r2SCAN gives orthorhombic AuCu3La2 [Fmmm, #69] a Fermi-level density of states g(EF) in the presence of SOC of 0.58 per eV per atom.

r2SCAN+U+rVV10 predicts that tetragonal AuFeI4 [I-4, #82] has an E_form of -0.13 eV atom⁻¹.

r2SCAN predicts that TmNiAl4 [Cmcm] has an avg. Bader vol. (Tm) of 16.0 Å³, an avg. Bader vol. (Ni) of 27.5 Å³ and an avg. Bader vol. (Al) of 14.1 Å³.

r2SCAN gives Li2MnSbSe4 [P2/m] a 3d-projected electron count per Mn site in the occupied bands of 5.3, a manganese 3d band centre (filled states only, Fermi level at zero) of -3.20 eV, a 5s-projected electron count per Sb site in the occupied bands of 1.8, an antimony 5s band centre (filled states only, Fermi level at zero) of -8.62 eV, a 5p-projected electron count per Sb site in the occupied bands of 2.4 and a 4p-projected electron count per Se site in the occupied bands of 4.8.

r2SCAN gives tetragonal SnPd7P2 [I4/mmm, #139] a calculated VBM–CBM gap of 0.00 eV.

r2SCAN predicts that tetragonal Au2AgCu [P4/mmm, #123] has a R(450 nm) of 48 %, a R(550 nm) of 64 %, a R(633 nm) of 82 % and a R(650 nm) of 85 %.

r2SCAN gives trigonal Zn3IrNi2 [P-3m1, #164] a first-neighbor distance r(Ni–Zn) of 2.44 Å and a first-neighbor distance r(Ir–Zn) of 2.53 Å.

r2SCAN predicts that monoclinic GeOSe [Cc, #9] has a volume per atom of 22.4 Å3/atom.

r2SCAN gives ScMg4Ga5 [P4/mmm] a real part ε1 of the complex permittivity for 633 nm light of -19 and an imaginary part of the dielectric constant at a wavelength of 633 nm of 16.

r2SCAN predicts that tetragonal SmPS4 [I41/acd, #142] has a volume per atom of 23.7 Å3/atom. Experimentally, it has a volume of 23.26 Å³/atom (diffraction).

HSE06 gives orthorhombic InTeS [Cmcm, #63] a calculated energy gap including spin-orbit interaction of 0.00 eV.

r2SCAN gives tetragonal ZnAg5Sb [P4/mmm, #123] a volume per atom of 19.2 Å3/atom.

r2SCAN+U predicts that orthorhombic Li2CoPO4F [Pnma, #62] has a 3d-projected electron count per Co site in the occupied bands of 7.2, a band center ε_3d − E_VBM of occupied Co states of -2.33 eV, a 3p-projected electron count per P site in the occupied bands of 1.1, a band center ε_3p − E_VBM of occupied P states of -5.86 eV, a 2p-projected electron count per O site in the occupied bands of 5.1 and a band center ε_2p − E_VBM of occupied O states of -3.62 eV.

r2SCAN predicts that K2Li2ThS4 [C2/m] has an avg. Bader vol. (K) of 22.4 Å³, an avg. Bader vol. (Li) of 3.5 Å³, an avg. Bader vol. (Th) of 20.8 Å³ and an avg. Bader vol. (S) of 36.6 Å³.

r2SCAN gives orthorhombic RhCo6Fe5 [Cmmm, #65] a site-projected magnetic moment of Rh of 0.89 μ_B.

r2SCAN+rVV10 gives monoclinic Y6Ge2PTe3 [C2/m, #12] an imaginary part of the interband dielectric function at 3 eV of 8.4 and an imaginary part of the interband dielectric function at 5 eV of 10.

r2SCAN predicts that GdRuCu [Imma] has an imaginary part of the interband dielectric function at 0.5 eV of 56, an imaginary part of the interband dielectric function at 0.75 eV of 52, an imaginary part of the interband dielectric function at 1 eV of 32, an imaginary part of the interband dielectric function at 1.25 eV of 33, an imaginary part of the interband dielectric function at 1.5 eV of 34 and an imaginary part of the interband dielectric function at 2 eV of 26.

r2SCAN predicts that tetragonal NiFeCaP2 [I-4m2, #119] has an E_form of -0.84 eV atom⁻¹.

r2SCAN predicts that monoclinic AgZrO5As [C2/c, #15] has a valence-band separation Ev1 − Ev2 of 0.05 eV.

r2SCAN+rVV10 gives orthorhombic LaRbTeBr2 [Cmcm, #63] an E_form of -1.98 eV atom⁻¹.

r2SCAN predicts that tetragonal PdNi3Y2Ge4 [P-4m2, #115] has an Y 4d partial density of states at the Fermi level per eV per Y atom of 0.61, a Ni 3d partial density of states at the Fermi level per eV per Ni atom of 0.60, a Pd 4d partial density of states at the Fermi level per eV per Pd atom of 0.40, a Ge 4s partial density of states at the Fermi level per eV per Ge atom of 0.039 and a Ge 4p partial density of states at the Fermi level per eV per Ge atom of 0.34.

r2SCAN predicts that orthorhombic Ni13Gd4C4 [Cmmm, #65] has a rigidity modulus of 65.9 GPa, a Young's modulus of 175 GPa, a Poisson ratio of 0.33, a crystal density of 8.87 g/cc, a B of 167 GPa and a universal anisotropic index of 0.20.

r2SCAN predicts that monoclinic Na3InP2O8 [C2/m, #12] has an elastic tensor component C11 of 163 GPa, an elastic tensor component C12 of 37.0 GPa, an elastic tensor component C13 of 46.6 GPa, an elastic tensor component C22 of 180 GPa, an elastic tensor component C23 of 45.9 GPa and an elastic tensor component C33 of 136 GPa.

r2SCAN predicts that tetragonal SnIr2Mg [P4/mmm, #123] has a DOS at EF of 0.31 per eV per atom.

r2SCAN predicts that BaCaSi4 [Pbam] has an avg. Bader vol. (Ba) of 28.1 Å³, an avg. Bader vol. (Ca) of 14.2 Å³ and an avg. Bader vol. (Si) of 25.0 Å³.

r2SCAN predicts that orthorhombic Ga3Ag2Sr [Cmcm, #63] has a volume-normalized absorption cross section of a small nanosphere in water (400–700 nm) of 12 μm²/μm³ and a volume-normalized absorption cross section of a small nanosphere in water (700–1350 nm) of 3.4 μm²/μm³.

r2SCAN predicts that hexagonal scandium monoxide [P63/m, #176] has a Sc 3d partial density of states at the Fermi level per eV per Sc atom of 0.26 and an O 2p partial density of states at the Fermi level per eV per O atom of 0.018.

r2SCAN+U gives monoclinic WBaF6 [C2/m, #12] a mean atomic spin moment of tungsten including its induced spin density of 2 μ_B.

r2SCAN+rVV10 predicts that triclinic K3Gd(C2O4)3·3H2O [P-1, #2] has a rate of change of the band gap with pressure of -27.6 meV/GPa, a calculated dE_g/d ln V of 0.84 eV, a calculated direct-gap volume deformation potential aV of 0.85 eV, a log-log slope of magnetic moment versus volume of 0.00 and a B of 30.6 GPa.

r2SCAN predicts that Mg2Pd5As [Pbam] has an E_form of -0.61 eV atom⁻¹.

r2SCAN predicts that CuInSiS4 [I-4] has a magnitude of the In quadrupole coupling constant of 40.3 MHz, a highest NQR transition frequency for In of 6.72 MHz, an EFG Vzz (Si) of 0.50 ×10²¹ V/m², an EFG asymmetry (Si) of 0.00, an EFG Vzz (S) of -11.3 ×10²¹ V/m² and an EFG asymmetry (S) of 0.63.

r2SCAN gives monoclinic TaMn2Na3S6 [C2/m, #12] a calculated VBM–CBM gap of 0.81 eV.